DFT results

We ran PBE+D3(BJ) on B$_{2}$NP (space group Pmm2, #25) and found that its lattice constant a is 2.825 Å, its lattice constant b is 6.742 Å, its lattice constant c is 5.032 Å, its density is 2.308 g/cm³ and its mean distance to the nearest neighbour is 1.557 Å.
We ran r2SCAN meta-GGA on B20 cobalt monogermanide (space group P2$_{1}$3, #198) (P = 8 GPa) and found that its lattice constant a is 4.518 Å, its density is 9.478 g/cm³, its mean distance to the nearest neighbour is 2.344 Å, its shortest distance from Co to its first shell of neighbours is 2.344 Å, its longest distance from Co to its first shell of neighbours is 2.773 Å and its change in volume is -3.945 %. In experiments on CoGe (Ni3Sn4 type, C2/m) at ambient pressure, the density is 8.24 g/cm³ (pycnometric). In experiments on CoGe (P213) at ambient pressure, a = 4.64 Å (295 K, powder X-ray diffraction).